Simulation summary

HSE run on ZrTiNbN3 (space group C2/c), (010)-oriented surface, film thickness 9.3 Å finished: mean density of states in a window of roughly ±0.2 eV centred on EF = 0.329 states/eV per atom
B3PW91 run on Sr4Zn3F14 (space group P-62m) finished: theoretical electronic band gap = 7.50 eV
SOGGA run on Au4C6Se3S3 (space group P1) (remark: doubtful: it includes the strain energy of another functional's geometry) finished: alloy formation enthalpy from the P-1 parent compounds Au2C3S3 and Au2C3Se3 = 2.022 meV per atom
LAK run on Zr4GaC (space group P4/mcc) finished: mean density of states in a window of roughly ±0.4 eV centred on EF = 0.815 states/eV per atom
r²SCAN run on SrNiGe2 (space group Cmmm), (100)-oriented surface, film thickness 4.1 Å finished: theoretical electronic band gap = 0.00 eV
PBE0@PBE run on Li2CN2 (space group I4/mmm), (100) surface, 3.7 Å film finished: IP = 6.08 eV
r2SCAN+rVV10 run on YAgIn5 (space group P4/mmm), Al substituting for In (12-fold site), 10% Al finished: mean density of states in a window of roughly ±0.4 eV centred on EF = 0.370 states/eV per atom
GGA-PBEsol run on Ba5As2 (space group C2/c), (001)-oriented surface, film thickness 4.3 Å finished: specific surface energy = 0.41 J m⁻²
optB88-vdW run on WMoSe2Te2 (space group Cm), 2D slab, 3 layers thick finished: electron effective mass m* = 0.53 m₀
HSE run on Sr2NiGe (space group R3m), neutral Vac(Sr) (site 1 of 2), cell size N_atoms = 28 finished: mean density of states in a window of roughly ±0.4 eV centred on EF = 0.634 states/eV per atom
vdW-DF2 run on V2S (space group P4/nmm) finished: mean density of states in a window of roughly ±0.2 eV centred on EF = 0.730 states/eV per atom
r2SCAN+D3(BJ) run on Rb2NaRuF6 (space group Fm-3m), (110)-oriented surface, film thickness 12.0 Å finished: IP = 4.35 eV
GGA-PBEsol run on Y2FeAl2Ga4 (space group I4/mmm) finished: net magnetic moment μ = 0.16 μ_B/atom
HSE run on YbBr2 (space group Pnnm), (110) surface, 9.3 Å film (remark: doubtful: two programs disagree under PBEsol; 4f levels left out) finished: theoretical electronic band gap = 5.43 eV
HSE run on ScSnO2 (space group R-3m), neutral Sn vacancy, 28-atom cell finished: mean density of states in a window of roughly ±0.4 eV centred on EF = 0.079 states/eV per atom
HSE run on MoNi5 (space group F-43m), Nb(Mo), 1 of 4 replaced finished: energy of substitution = -1.92 eV
r²SCAN run on CaAuAl (space group P-62m), (10-10)-oriented surface, film thickness 6.2 Å finished: mean NN distance = 2.748 angstrom, slab thickness between the outermost nuclei = 5.092 angstrom, minimum atomic pair distance r_min = 2.657 angstrom
SCAN+rVV10 run on 2H-molybdenum(IV) telluride, Al(Mo), 1 of 8 replaced (remark: doubtful: the moment doesn't fit the electron count, so bands are partly filled on this k-mesh) finished: theoretical E_gap (HOMO-LUMO) = 0.000 eV
LDA run on Ge2Si5 (space group C2/m), Ga(Si) (site 3 of 5), 1 of 30 replaced finished: theoretical width of the largest electronic gap close to EF = 0.458 eV, theoretical E_gap (HOMO-LUMO) = 0.000 eV
LDA run on UPt3 (space group P63/mmc), (10-10) surface, 9.8 Å film finished: mean density of states in a window of roughly ±0.2 eV centred on EF = 1.816 states/eV per atom, spin polarization P close to the Fermi level = 72.43 %, largest local spin magnetic moment μ_spin = 1.428 μ_B
vdW-DF2 run on Cu11In9 (space group P2/m), Pb(In) (site 1 of 5), 1 of 18 replaced finished: mean density of states in a window of roughly ±0.4 eV centred on EF = 0.265 states/eV per atom
GGA-PBEsol run on Ge4Si5C3 (space group P3m1), neutral Vac(C) (site 2 of 3), cell size N_atoms = 36 finished: mean density of states in a window of roughly ±0.4 eV centred on EF = 0.293 states/eV per atom
r²SCAN run on Sc2NiAl (space group P4/mmm), (110)-oriented surface, film thickness 9.1 Å finished: specific surface energy = 1.46 J m⁻²
HSE12 run on CsNa2CuS2 (space group I4/mmm), (100)-oriented surface, film thickness 9.9 Å finished: electron affinity χ = 1.73 eV
HSE run on VNi2Si3 (space group P-4m2) finished: mean density of states in a window of roughly ±0.4 eV centred on EF = 0.429 states/eV per atom
GGA-PBEsol run on LaY2B6 (space group R-3m) finished: volumetric mass density = 5.652 g/cm³, mean NN distance = 2.128 angstrom, unit cell dimension a = 5.711 angstrom, length of lattice vector c = 11.91 angstrom, average nearest-neighbor distance around Y (CN = 12) = 2.738 angstrom, average nearest-neighbor distance around La (CN = 12) = 2.780 angstrom
HSE run on rhombohedral ScCuO2 finished: theoretical width of the largest electronic gap close to EF = 3.598 eV, theoretical E_gap (HOMO-LUMO) = 3.598 eV [expt.: optical gap 3.88 eV (3-layer polytype, powder, UV-vis absorption spectra)]
HISS run on Fe4Al3, (001) film, about 10 Å thick ({100} on the underlying cubic axes), with Si for the outermost Al finished: mean density of states in a window of roughly ±0.2 eV centred on EF = 0.219 states/eV per atom, spin polarization P close to the Fermi level = 45.98 %, largest local spin magnetic moment μ_spin = 2.958 μ_B
HSEsol run on MgYAl4 (space group P-3m1), (10-10) surface, 14.3 Å film (remark: doubtful: it includes the strain energy of another functional's geometry) finished: specific surface energy = 1.15 J m⁻²
HSE run on SrScCuSeTe2 (space group Cmcm), (110)-oriented surface, film thickness 11.9 Å finished: theoretical lowest direct bandgap = 1.711 eV
optPBE-vdW run on CsNaSb (space group I4/mmm), (100)-oriented surface, film thickness 10.9 Å finished: work function φ = 2.67 eV
r²SCAN run on CaPtAl (space group Pbcm), neutral Pt(Ca), 24-atom simulation cell, with respect to the elemental phases finished: ΔEf = 1.05 eV